Calculated properties

Ba3Cr3N8 in No. 156 | r²SCAN | formation energy -0.6 eV per atom
Li2Hg3O3 in No. 8 | HSE06 | computed least direct gap 3.07 eV
Al(OH)F2·H2O in No. 8 | r2SCAN+rVV10 | computed least direct gap 6.78 eV
LiPO3 in No. 15 | G0W0 with the Bethe-Salpeter equation (from r2SCAN) | energy of the lowest direct exciton by G0W0 and the Bethe-Salpeter equation 8.91 eV | computed binding energy of the exciton that the optical gap counts 1.18 eV
Mn2Ni2N in No. 139 | PBE | net magnetic moment 0.0 μB per atom
NbFeAs in No. 62 | PBE | bulk modulus 216 GPa
CaHI in No. 129 | r²SCAN | density 3.79 g/cm³ | energy above competing phases -21 meV/atom | cohesive energy 3.18 eV/atom [lab value: density = 3.65 g/cm³ (PbClF type, 298 K)]
TaON in No. 11, compare: structure | PBEsol | volume in PBEsol 10.67 Å³ per atom | formation energy in PBEsol -1.968 eV per atom [lab value: TaON (P21/c): volume = 10.76 Å³/atom (diffraction)]
YNiSi2 in Cmcm | r²SCAN | formation energy -0.8 eV per atom
AgPdF4 in No. 14 | r²SCAN | largest atomic moment 0.60 μB | magnetisation 0.00 T | lead of parallel spins over the best other order -9 meV per magnetic atom
LiMn2ReO6 in No. 146 | r²SCAN | density 6.39 g/cm³ | energy above competing phases 60 meV/atom | cohesive energy 5.22 eV/atom
YbTaB2 in No. 38 | r²SCAN | volume 14 Å³ per atom
SrLaMnO4 in No. 107 | r2SCAN+U+rVV10 (remark: the magnetic order is undecided) | largest atomic moment 3.36 μB | magnetisation 0.50 T | size of the spin polarisation at Fermi level 100 % | lead of parallel spins over the best other order 2 meV per magnetic atom [lab value: SrLaMnO4 (alloy, I4/mmm): ordered moment = 3.21 μB (for Mn, 20 K, single-crystal neutron diffraction)]
Hf9Re3PtSi in No. 194 | the learned potential PET-MAD, at its own relaxed structure and not DFT's | volume in a learned potential, at its own relaxed structure 19.28 Å³ per atom | formation energy in a learned potential, at its own relaxed structures -0.518 eV per atom | energy above rivals in a learned potential, at its own relaxed structures 46 meV per atom
Ba2CaI6 in Fm-3m | HSE06 | computed least direct gap 3.39 eV
Rb2AgFeF6 in Fm-3m | HSE06 | largest atomic moment 4.11 μB | magnetisation 0.00 T | lead of parallel spins over the best other order -3 meV per magnetic atom